Computed values

According to r²SCAN, SSeTi2 [No. 74] has a theoretical band gap of 0.0 eV.

According to GGA-PBEsol, Ru3Si [P4/mmm] has a basal-plane ρλ of 7.355 10⁻¹⁶ Ω m² and a ρλ product along [001] of 9.957 10⁻¹⁶ Ω m².

At the PET-OMat-S (machine-learned potential) level, Ga2MgN4Sn [No. 121] shows an average volume per atom of 13 Å3/atom.

According to TM, zinc silicon diphosphide (ZnSiP2) [No. 8] (remark: doubtful: the cell isn't fully relaxed) has a theoretical band gap of 0.4 eV. Experimentally, ZnSiP2 (chalcopyrite, I-42d) has a band gap of 2.1 eV.

At the PET-MAD-S 1.6 (machine-learned potential) level, GeMg3Rh3 [No. 166] shows a lowest Γ-point phonon frequency excluding acoustic modes (imaginary reported as negative) of 29.28 cm^-1.

According to GGA-PBEsol, AlLiO6Sn2 [No. 146] has a bulk modulus of 141 GPa.

At the HSE level, Hf3Se [No. 63] shows an average volume per atom of 20 Å3/atom.

According to r²SCAN, B2CTe [No. 122] (remark: without LO-TO splitting) has a highest phonon wavenumber at q = 0 (without LO–TO splitting) of 860 cm^-1.

According to r2SCAN+D3(BJ), magnesium telluride (MgTe) [No. 59] has an average volume per atom of 35 Å3/atom. In the lab, MgTe (P63mc) shows a volume of 32.42 Å³/atom (diffraction).

According to rev-vdW-DF2, pyrochlore indium digermanate (remark: doubtful: it includes the strain energy of another functional's geometry) has a heat of formation of -1.8 eV atom⁻¹.

At the vdW-DF3-opt2 level, AgLiPtSb [No. 216] shows an average volume per atom of 17 Å3/atom.

At the GGA-PBEsol level, GePt5 [No. 12] shows a heat of formation of -0.2 eV atom⁻¹.

At the HSE06+D3(BJ) level, beta-selenious anhydride [No. 26] shows a theoretical band gap of 5.3 eV.

At the N12 level, BaSrW2O8 [I-4m2] shows a lowest Γ-point phonon frequency excluding acoustic modes (imaginary reported as negative) of 57.18 cm^-1.

At the GGA-PBEsol level, TiAgAl5 [P4/mmm] (remark: without LO-TO splitting) shows a highest phonon wavenumber at q = 0 (without LO–TO splitting) of 328 cm^-1.

According to DFT-LDA, As2Se3 [C2/m] has an average volume per atom of 22 Å3/atom. In experiments on it, the volume is 23.13 Å³/atom (diffraction).

At the GGA-PBEsol level, Ga2Se2Te [No. 109] shows a total (electronic + ionic) dielectric constant of 10.

At the HSE level, In2AlGaP2Sb2 [Cm] shows an average volume per atom of 27 Å3/atom.

At the evGW0@r2SCAN level, CdMg2O4Zn [No. 115] (P = 2 GPa) shows a theoretical Eg^dir of 3.490 eV.

According to OFR2, AlGa4Sb6Sc [No. 156] has an average volume per atom of 29 Å3/atom.

At the DFT-LDA level, PtS3TeTi [No. 156] (remark: doubtful: it includes the strain energy of another functional's geometry) shows a heat of formation of -0.8 eV atom⁻¹.

According to r2SCAN+D4, CdF6Si [No. 225] has a total (electronic + ionic) dielectric constant of 4.

According to HSE, Sr2Ni2Si5Ge [Amm2] has an average volume per atom of 17 Å3/atom.

According to rev-vdW-DF2, Pt5V [No. 65] has a net magnetic moment μ of 0.1 μ_B/atom.